Calculated properties

Formula & Symmetry & Functional & Cell volume per atom [Å3/atom] & measured \\
\hline
LaSF & Pnma & HSE06 & 22.7 & LaSF (P4/nmm): volume 18.96 Å³/atom (diffraction) \\